DFT results

We ran CHGNet 0.3.0+D3(BJ) (machine-learned potential) on ZrTiCl8 [P2] and found that its average volume per atom is 24.9 Å³/atom.

When Ta2Nb2VMoN6 [P-6] is calculated with r²SCAN, the average volume per atom is 11.0 Å³/atom.

When MgMnSeTe [Pmm2] is calculated with r²SCAN, the average volume per atom is 28.9 Å³/atom.

When ferberite (FeWO4) [P2/c] is calculated with PET-OMat-S (machine-learned potential), the average volume per atom is 11.8 Å³/atom. When it is measured, the volume is 11.31 Å³/atom (diffraction).